Simulation summary

According to r²SCAN, GaInSb2 [C222] has a formation energy of 0.0 eV/atom.
According to PBE, AlRuTa2 [I4/mmm] (in the Ta2RuCu lattice) has an average DOS within approximately ±0.2 eV of the Fermi level of 0.934 states/eV per atom and an average v_F of 4.227 10⁵ m/s.
According to PBEsol, P3Sn [R-3m] has a formation energy of -0.1 eV/atom.
At the PBE level, w-BN [P63mc] (-2.4% biaxial strain in the (10-10) plane) shows a calculated lowest direct band-gap energy E_dir of 7.888 eV. As measured, BN (hexagonal (layered), P63/mmc) has a smallest direct gap of 6.42 eV (film, 300 K, photocurrent excitation spectroscopy).
According to PBEsol, zinc-blende CdSe [F-43m] (ε_[001] = -1.6%, uniaxial) has a hole effective mass (harmonic mean over directions) of 0.116 m_0, a VRH shear modulus G of 15.24 GPa, a VRH-averaged elastic modulus E of 41.70 GPa, an E_strained − E_unstrained of 0.567 meV per atom and a stress along the uniaxial loading direction (positive for tension) of -0.361 GPa. Experimentally, CdSe (F-43m) has a Young's modulus of 53 GPa (film, on GaSb (211)B substrate, nanoindentation). Experimentally, unstrained CdSe (P63mc) has a hole mass of 0.6 m_e (density-of-states) and a shear modulus of 15.3 GPa.
At the PBE level, TaVW2 [P4/mmm] shows a formation energy of 0.0 eV/atom.
According to MEAM (force field), B2 AlCo [Pm-3m] (at 15 GPa) has an atomic volume of 11 Å3/atom.
According to PBEsol, Sr2N [R-3m] has an average DOS within approximately ±0.2 eV of the Fermi level of 0.328 states/eV per atom, an average v_F of 4.583 10⁵ m/s, a VRH shear modulus G of 11.12 GPa, a VRH-averaged elastic modulus E of 29.39 GPa, a second-order elastic constant C11 of 75.09 GPa and a second-order elastic constant C12 of 23.36 GPa.